Simulation summary

When CaLi2 [Fd-3m] (on the lattice of CaAl2) is calculated with LDA (VWN), the density of states within about 0.2 eV of the Fermi level is 0.875 states/eV per atom. When orthorhombic Sc-Au-Cu compound ScAuCu [Cmcm, #63] is calculated with HSE03, the density of states within about 0.2 eV of the Fermi level is 0.416 states/eV per atom. When monoclinic Ni-Bi compound NiBi$_{2}$ [C2/m, #12] (at 1.5 GPa) is calculated with DFT (LDA), the density of states within about 0.2 eV of the Fermi level is 0.459 states/eV per atom. When Mg2GaGe [Amm2] is calculated with DFT (PBEsol), the density of states within about 0.2 eV of the Fermi level is 0.225 states/eV per atom, the mean Fermi velocity is 8.101 10⁵ m/s, the shear modulus (Hill average) is 24.58 GPa, the Young's modulus (Hill average) is 64.26 GPa, the Drude plasma energy (mean over directions) is 4.785 eV and the resistivity times mean free path, ρλ (mean over directions) is 20.31 10⁻¹⁶ Ω m². When SrCaBr2 [R-3m] (-3% uniaxial strain along [1-100]) is calculated with BLYP, the density of states within about 0.2 eV of the Fermi level is 0.533 states/eV per atom, the mean Fermi velocity is 3.296 10⁵ m/s, the energy relative to the unstrained cell is 2.111 meV/atom and the uniaxial stress, positive in tension is -0.512 GPa. When TiAlC2 [P-6m2] is calculated with LAK, the density of states within about 0.2 eV of the Fermi level is 0.554 states/eV per atom and the mean Fermi velocity is 3.650 10⁵ m/s. When rhombohedral Hf-W-Al compound Hf$_{2}$WAl$_{3}$ [R$\bar{3}$m, #166] is calculated with rMS-RPBEl, the density of states within about 0.2 eV of the Fermi level is 0.639 states/eV per atom. We ran r²SCAN+D3(BJ)-ATM on orthorhombic Ca-Ag compound CaAg$_{2}$ [Imma, #74] (+3% equibiaxial strain in (010)) and found that its density of states within about 0.2 eV of the Fermi level is 0.345 states/eV per atom, its energy relative to the unstrained cell is 14.65 meV/atom and its mean in-plane stress, positive in tension is 3.356 GPa. When NiCu2Pt [P4/mmm] (on the lattice of NiCu2In) is calculated with DFT (PBEsol), the density of states within about 0.2 eV of the Fermi level is 1.327 states/eV per atom, the mean Fermi velocity is 2.584 10⁵ m/s, the spin polarisation near the Fermi level is -24.30 % and the largest spin moment on one atom is 0.188 μB. When hexagonal Ti$_{2}$CAs [P6$_{3}$/mmc, #194] is calculated with DFT (r2SCAN), the density of states within about 0.2 eV of the Fermi level is 0.620 states/eV per atom. We ran rSCAN on tetragonal ordered NbTiGe$_{0.5}$Si$_{0.5}$ [P4mm, #99] and found that its density of states within about 0.2 eV of the Fermi level is 0.608 states/eV per atom. We ran optPBE-vdW on Zr2ZnAl [P4/mmm] and found that its density of states within about 0.2 eV of the Fermi level is 0.828 states/eV per atom and its mean Fermi velocity is 3.282 10⁵ m/s. We ran hybrid DFT (HSE06) on rhombohedral NbZrCN [R3m, #160] (lattice parameters set to VZrCN values) and found that its density of states within about 0.2 eV of the Fermi level is 0.255 states/eV per atom and its mean Fermi velocity is 8.430 10⁵ m/s. We ran DFT (LDA) on SrNi2Si2N [I4/mmm] (+2% uniaxial strain along [100]) and found that its density of states within about 0.2 eV of the Fermi level is 0.334 states/eV per atom, its energy relative to the unstrained cell is 2.106 meV/atom and its uniaxial stress, positive in tension is 2.471 GPa. We ran DFT (PBEsol) on tetragonal Y-Ru-In compound Y$_{3}$Ru$_{2}$In [P4/mmm, #123] and found that its density of states within about 0.2 eV of the Fermi level is 0.510 states/eV per atom, its Drude plasma energy (mean over directions) is 5.117 eV, its Drude plasma energy (in the basal plane) is 5.242 eV, its Drude plasma energy (along c) is 4.856 eV, its resistivity times mean free path, ρλ (mean over directions) is 12.07 10⁻¹⁶ Ω m² and its resistivity times mean free path, ρλ (in the basal plane) is 11.59 10⁻¹⁶ Ω m². We ran WC on monoclinic Ti-Al compound TiAl$_{5}$ [C2/m, #12] (lattice parameters set to NiAl$_{5}$ values) and found that its density of states within about 0.2 eV of the Fermi level is 0.701 states/eV per atom. We ran MGGAC on Ca2Rh3Ni [R-3m] (+2% uniaxial strain along [1-100]) and found that its density of states within about 0.2 eV of the Fermi level is 0.743 states/eV per atom. We ran DFT (r2SCAN) on tetragonal BaGa$_{2}$Ge$_{2}$ (barium gallium germanide) [I4/mmm, #139] and found that its density of states within about 0.2 eV of the Fermi level is 0.326 states/eV per atom, its Drude plasma energy (mean over directions) is 5.211 eV, its Drude plasma energy (in the basal plane) is 5.522 eV, its Drude plasma energy (along c) is 4.525 eV, its resistivity times mean free path, ρλ (mean over directions) is 17.09 10⁻¹⁶ Ω m² and its resistivity times mean free path, ρλ (in the basal plane) is 15.99 10⁻¹⁶ Ω m². We ran DFT (r2SCAN) on orthorhombic WTi$_{2}$Si$_{6}$ (tungsten titanium silicide) [C222, #21] (lattice parameters set to WMo$_{2}$Si$_{6}$ values) and found that its density of states within about 0.2 eV of the Fermi level is 0.274 states/eV per atom. When rhombohedral Ba$_{2}$In$_{3}$Ge (barium indium germanide) [R$\bar{3}$m, #166] is calculated with DFT (PBEsol), the density of states within about 0.2 eV of the Fermi level is 0.447 states/eV per atom, the shear modulus (Hill average) is 27.40 GPa, the Young's modulus (Hill average) is 67.39 GPa, the elastic constant C11 is 81.27 GPa, the elastic constant C12 is 24.55 GPa and the elastic constant C13 is 23.37 GPa. When rhombohedral LaBiRuAlO$_{6}$ [R3, #146] (at 3 GPa) is calculated with DFT (PBEsol), the density of states within about 0.2 eV of the Fermi level is 0.438 states/eV per atom, the spin polarisation near the Fermi level is -82.98 % and the largest spin moment on one atom is 0.603 μB. When cubic Cu$_{3}$PTe$_{4}$ [P$\bar{4}$3m, #215] is calculated with HISS, the density of states within about 0.2 eV of the Fermi level is 0.116 states/eV per atom, the shear modulus (Hill average) is 24.64 GPa, the Young's modulus (Hill average) is 64.67 GPa, the elastic constant C11 is 78.65 GPa, the elastic constant C12 is 46.79 GPa and the elastic constant C44 is 33.01 GPa. We ran DFT (PBEsol) on hexagonal Ta-Nb compound Ta$_{4}$Nb$_{3}$ [P6/mmm, #191] (-2.4% equibiaxial strain in (0001)) and found that its density of states within about 0.2 eV of the Fermi level is 0.829 states/eV per atom, its energy relative to the unstrained cell is 23.95 meV/atom and its mean in-plane stress, positive in tension is -9.738 GPa. We ran DFT (r2SCAN) on monoclinic V-Cu compound V$_{2}$Cu [P2$_{1}$/m, #11] and found that its density of states within about 0.2 eV of the Fermi level is 1.008 states/eV per atom. We ran DFT (r2SCAN) on Ta2MoWC2 [P3m1] and found that its density of states within about 0.2 eV of the Fermi level is 0.367 states/eV per atom, its Drude plasma energy (mean over directions) is 5.377 eV, its Drude plasma energy (in the basal plane) is 5.313 eV, its Drude plasma energy (along c) is 5.501 eV, its resistivity times mean free path, ρλ (mean over directions) is 11.24 10⁻¹⁶ Ω m² and its resistivity times mean free path, ρλ (in the basal plane) is 11.12 10⁻¹⁶ Ω m². When tetragonal Mg$_{2}$PtSi$_{2}$ (magnesium platinum silicide) [P4/mbm, #127] is calculated with DFT (LDA), the density of states within about 0.2 eV of the Fermi level is 0.276 states/eV per atom. When tetragonal Ti-W-Cu compound Ti$_{4}$WCu$_{3}$ [P4/mmm, #123] is calculated with AM05, the density of states within about 0.2 eV of the Fermi level is 1.372 states/eV per atom, the spin polarisation near the Fermi level is 0.15 % and the largest spin moment on one atom is 0.186 μB. When PdRhIn2 [Fm-3m] (on the lattice of PdNiIn2) is calculated with DFT (r2SCAN), the density of states within about 0.2 eV of the Fermi level is 0.481 states/eV per atom, the mean Fermi velocity is 7.231 10⁵ m/s, the Drude plasma energy (mean over directions) is 6.861 eV and the resistivity times mean free path, ρλ (mean over directions) is 8.706 10⁻¹⁶ Ω m². We ran hybrid DFT (HSE06) on A15 Nb3Si [Pm-3n] (-0.5% uniaxial strain along [110]) (remark: doubtful: the cells may differ in a second way, such as a distortion that only some of them made, so their differences needn't come from the stated change) and found that its density of states within about 0.2 eV of the Fermi level is 0.848 states/eV per atom, its energy relative to the unstrained cell is -3.225 meV/atom and its uniaxial stress, positive in tension is -0.214 GPa. We ran mBEEF on trigonal GeSiC [P3m1, #156] and found that its density of states within about 0.2 eV of the Fermi level is 0.171 states/eV per atom. We ran DFT (PBEsol) on orthorhombic Sn$_{2}$Ge$_{4}$SiC [Fmm2, #42] (uniaxial [001] strain of +1.6%) and found that its density of states within about 0.2 eV of the Fermi level is 0.059 states/eV per atom, its energy relative to the unstrained cell is 1.538 meV/atom and its uniaxial stress, positive in tension is 1.422 GPa. Measurements on unstrained Pt (Fm-3m) find a plasma energy of 6.6 eV (300 K, infrared Drude fit) and a plasma energy of 5.15 eV (Drude fit by eye to infrared optical constants). Measurements on unstrained Pt (fcc, Fm-3m) find a plasma energy of 5.15 eV (optical). When cubic Pt [Fm$\bar{3}$m, #225] (uniaxial [001] strain of +2%) is calculated with SCAN, the density of states within about 0.2 eV of the Fermi level is 1.609 states/eV per atom, the mean Fermi velocity is 4.698 10⁵ m/s, the Drude plasma energy (mean over directions) is 9.285 eV, the Drude plasma energy (in the basal plane) is 9.308 eV, the Drude plasma energy (along c) is 9.239 eV and the resistivity times mean free path, ρλ (mean over directions) is 3.541 10⁻¹⁶ Ω m².